First-principles data

When NaCuRe2O8 (I-4) is calculated with r²SCAN, the formation enthalpy is -1.63 eV per atom.

We ran TPSS on tetragonal ordered Hf₀.₅Zr₀.₅O₂ (No. 88) (under biaxial strain of +2% in the (001) plane) and found that its electron effective mass is 0.82 mₑ.

When In2GaAlSb4 (Pm) is calculated with optB88-vdW, the calculated electronic band gap is 0.00 eV.

We ran GGA-PBEsol on Fe2SnSi (P-6m2) (on the lattice of Fe2SnGe) and found that its average distance from each atom to its closest neighbor is 2.499 Å and its average Si-site bond length (6 nearest neighbors) is 2.496 Å.

When rhombohedral iridium nickel silicide IrNi₃Si₈ (No. 166) is calculated with GGA-PBE, the formation enthalpy is -0.39 eV per atom.

When TiOSe (F-43m) is calculated with GGA-PBEsol, the calculated electronic band gap is 0.00 eV.

When cubic TiBi intermetallic (No. 225) is calculated with GGA-PBEsol, the V/N is 22.9 A^3/atom.

When fluorite-type Al₂Cu (No. 225) (under biaxial strain of +1% in the (111) plane) is calculated with EAM (force field), the energy relative to the unstrained structure is 2.709 meV/atom and the ⟨σ_∥⟩ (tension positive) is 2.871 GPa.

When tetragonal ordered Mg₀.₈Zn₀.₂Se (No. 87) is calculated with GGA-PBE, the calculated minimum direct band gap is 1.297 eV.

We ran GGA-PBEsol on rock-salt ScN (Fm-3m) and found that its DOS near E_F (about ±0.2 eV) is 0.030 states/eV per atom, its shear modulus (VRH average) is 167.8 GPa, its E_Hill is 398.4 GPa, its second-order elastic constant C11 is 428.1 GPa, its second-order elastic constant C12 is 104.7 GPa and its second-order elastic constant C44 is 171.9 GPa.

When an isolated sheet of ordered W₀.₅Mo₀.₅Se₂ is calculated with LAK, the calculated minimum direct band gap is 1.723 eV.

We ran HSE06@PBE on In6WO12 (R-3) (-1.5% biaxial strain in the (0001) plane) and found that its calculated minimum direct band gap is 3.795 eV.

When gamma-MgH2 (Pbcn) (started as Pbcn) is calculated with LDA, the mean electronic dielectric constant ε_∞ is 4.314 and the orientationally averaged refractive index in the long-wavelength limit is 2.077. Experiment gives MgH2 (P42/mnm) a refractive index of 1.96 (at 589 nm, greatest principal value).

When Bi4O4SeTe (C2/m) is calculated with r²SCAN, the electron effective mass is 0.16 mₑ.

When LiNbO3-type LiTaO₃ is calculated with PBEsol0, the calculated electronic band gap is 6.06 eV. Experiment gives it a band gap of 4.6 eV.

When tetragonal strontium cadmium osmium oxide SrCdOsO₄ (No. 107) is calculated with MACE-MPA-0 (machine-learned potential), the lowest optical phonon frequency at Γ (imaginary shown as negative) is -105.3 1/cm.

We ran GGA-PBEsol on an isolated sheet of ordered Zr₀.₅Ti₀.₅Te₂ (biaxial in-plane strain ε = +1.5%) and found that its electron work function is 4.93 eV.

We ran PBE0 on BaTi2O5 (C2) (-2.4% biaxial strain in the (100) plane) and found that its calculated minimum direct band gap is 4.754 eV.

We ran GGA-PBE on an isolated sheet of ordered W₀.₅Mo₀.₅O₃ (uniaxially strained by +2.4% along a shortest lattice vector) and found that its calculated minimum direct band gap is 1.990 eV.

We ran GGA-PBE on monoclinic ordered CGe₀.₆Si₀.₄ (No. 8) and found that its average C-site bond length (4 nearest neighbors) is 1.900 Å.

We ran AM05 on GaAlO3 (R3) (remark: doubtful) and found that its hole effective mass (harmonic mean over directions) is 2.012 mₑ.

We ran Tersoff (force field) on zinc-blende GaN (F-43m) (at 4 GPa) and found that its V/N is 11.2 A^3/atom. In experiments on GaN (P63mc) at ambient pressure, the volume is 11.52 Å³/atom (diffraction).

We ran r²SCAN on rhombohedral ordered HgTe₀.₅S₀.₅ (No. 166) (remark: doubtful) and found that its DOS near E_F (about ±0.2 eV) is 0.474 states/eV per atom and its Fermi velocity averaged over the Fermi surface is 5.730 10⁵ m/s.

We ran WC on orthorhombic Ta₂Nb₃C₂N₃ (No. 38) (under biaxial strain of +2% in the (001) plane) and found that its DOS near E_F (about ±0.2 eV) is 0.510 states/eV per atom.